formula  symmetry  system  method  result  observed
Sc3CoAl3Ge2  P-62m  -  SevenNet-l3i5 (machine-learned potential)  bulk modulus B_0 104 GPa  -
KGaH4  F-43m  -  MACE-MPA-0 (machine-learned potential)  volume 16.9 Å³/atom  KGaH4 (Pnma): volume = 15.26 Å³/atom (diffraction)
Zr2CO  R-3m  [0001] axis strained uniaxially by -0.5%  r²SCAN  cell parameter a 3.285 Å; lattice parameter c 16.21 Å; ρ 6.920 g/cm³; nearest-neighbor distance averaged over all atoms 2.299 Å; minimum first-shell distance around C 2.268 Å; maximum distance from C to its first-shell neighbors 2.268 Å  -
Sr3N2  P-3m1  -  PBEsol  lowest zone-center optical phonon frequency (negative if imaginary) 61.00 1/cm  -